When a sheet of BiSbSeTe2 (space group C2/m) (1 layer) is calculated with PBE+D3(BJ), the E_form is -0.16 eV/atom.
When the L10 AuAg(110) surface (6.2 Å thick film) is calculated with PBE, the mean nearest-neighbour distance is 2.890 angstrom, the extent of the slab's atomic coordinates along the surface normal is 4.163 angstrom and the shortest interatomic distance is 2.863 angstrom.
When a neutral vacancy on the Se sublattice (V_Se) (site 4 of 4) in W3MoSe8 (space group Imm2) (24-atom supercell, elemental reference states) is calculated with LDA (remark: doubtful: it includes the strain energy of another functional's geometry), the defect formation enthalpy ΔH_f is 3.53 eV.
When Si3GeO8 (space group P3m1) is calculated with SevenNet-0 (machine-learned potential), the V/N is 18.2 Å^3/atom.
We ran r2SCAN+D3(BJ) on Y2O3 (space group Pbcn) and found that its V/N is 14.0 Å^3/atom. When Y2O3 (Ia-3) is measured, the volume is 14.91 Å³/atom (diffraction).
When HfZrV2H8 (space group R-3m) is calculated with LDA (remark: doubtful), the magnetic moment is 0.00 μ_B/atom.
We ran PBE on Si5PC2 (space group P1) (middle dopant–dopant configuration) and found that its average DOS within approximately ±0.4 eV of the Fermi level is 0.179 states/eV per atom and its E_int of the pair (< 0 for attraction) is -0.123 eV.
We ran AM05 on BaCuO3 (space group P63/mmc) (remark: doubtful: it includes the strain energy of another functional's geometry) and found that its E_form is -1.36 eV/atom.
When the GeSiO4(100) surface (space group P-42_1m) (4.3 Å thick film) is calculated with vdW-DF-C09, the electron affinity is 5.60 eV.
When the Cu4Al3(11-20) surface (space group R-3m) (4.0 Å thick film) is calculated with RPBE, the E_vac − E_F is 4.07 eV.
When the NaCl-type HfC(001) surface (11.5 Å thick film) is calculated with LDA, the average DOS within approximately ±0.2 eV of the Fermi level is 0.153 states/eV per atom.
When Te-site Cl (Cl_Te) in PbCdTe2 (space group R-3m) (substitution level 1/14) is calculated with PET-OMat-S (machine-learned potential), the energy of substitution is -1.29 eV.